Computed values

Formula; Symmetry; Case; Theory; Remark; Highest optical phonon frequency at Γ [cm^-1]; experiment
3R-molybdenum disulphide; -; at 1.5 GPa; PET-OMat-S+D3(BJ) (machine-learned potential); without LO-TO splitting; 454; MoS2 (P63/mmc) at ambient pressure: highest zone-centre phonon 470 cm⁻¹ (300 K, infrared reflectivity)
ordered Cd0.5Hg0.5Se; P-4m2, #115; -; WC; without LO-TO splitting; 188; -
L12 Pd3Sn; Pm-3m, #221; +1% uniaxial strain along [111]; rev-vdW-DF2; without LO-TO splitting; 200; -
Ga6NAs5; P3m1; -; MACE-MPA-0+D3(BJ) (machine-learned potential); without LO-TO splitting; 541; -
CoPd2Pt; Cm, #8; -; MACE-MPA-0 (machine-learned potential); without LO-TO splitting; 209; -
cubic BaTiO3; Pm-3m; -2.4% uniaxial strain along [110], other dimensions held; rigid-ion Morse (force field); without LO-TO splitting; 681; unstrained BaTiO3 (tetragonal perovskite, P4mm): highest zone-centre phonon 520 cm⁻¹ (powder, 300 K, Raman spectroscopy)
Sn2ZnSeTe2; P-3m1, #164; -; PET-OMAD-S (machine-learned potential); without LO-TO splitting; 143; -
CoCu; P4/nmm, #129; -; PET-OMat-S (machine-learned potential); without LO-TO splitting; 274; -